Calculated properties

Compound  Space group  Case  Method  Result  experiment
MnGa  #166  Ge$_{\mathrm{Ga}}$ center (site 1 of 3), 1 out of 13  HSE06 hybrid DFT  density of states within about 0.4 eV of the Fermi level 0.411 states/eV per atom; spin polarisation near the Fermi level -53.46 %; net spin moment of the cell 43.87 μB; largest spin moment on one atom 3.692 μB  -
ZrNbCAs  P-3m1  -  MS0  density of states within about 0.4 eV of the Fermi level 0.216 states/eV per atom  -
RhPd8  I4/mmm  neutral Rh-on-Pd antisite (next to 10 Pd and 2 Rh), 27-atom cell  HSEsol  density of states within about 0.4 eV of the Fermi level 1.288 states/eV per atom  -
Ti$_6$Pb$_2$O  #164  -  DFT (PBEsol)  density of states within about 0.4 eV of the Fermi level 1.053 states/eV per atom  -
TaVWMo  #65  -  DFT (PBEsol)  density of states within about 0.4 eV of the Fermi level 0.779 states/eV per atom  -
LaNiGe$_3$  #107  -  r²SCAN+SOC  density of states within about 0.4 eV of the Fermi level 0.250 states/eV per atom  -
Zr$_3$TiN$_4$  #139  H$_{\mathrm{i}}^{0}$ center, cell size N$_{atoms}$ = 32  MS1  density of states within about 0.4 eV of the Fermi level 0.369 states/eV per atom  -
TaMnCo2  Fm-3m  neutral Co vacancy, 32-atom cell  r2SCAN meta-GGA  density of states within about 0.4 eV of the Fermi level 0.462 states/eV per atom; spin polarisation near the Fermi level 67.38 %; net spin moment of the cell 45.13 μB; largest spin moment on one atom 3.643 μB  -
In$_6$AsSb$_5$  #99  Pb$_{\mathrm{In}}$ center (next to 2 In and 8 Sb), 1 out of 12  r²SCAN+rVV10  density of states within about 0.4 eV of the Fermi level 0.330 states/eV per atom  -
Ti2NAs  P63/mmc  -  DFT-LDA  density of states within about 0.4 eV of the Fermi level 0.392 states/eV per atom  -
HgCr$_2$Se$_4$  #141  -  HSE06 hybrid DFT  density of states within about 0.4 eV of the Fermi level 0.018 states/eV per atom; largest spin moment on one atom 3.161 μB  HgCr2Se4 (Fd-3m): ordered moment 3 μB (for Cr, 2 K, saturation magnetization per Cr ion)
Hf$_2$Zr$_2$S$_5$Te$_3$  -  Cl$_{\mathrm{S}}$ center (site 3 of 5) in a sheet, 1 out of 15  r2SCAN meta-GGA  density of states within about 0.4 eV of the Fermi level 0.212 states/eV per atom  -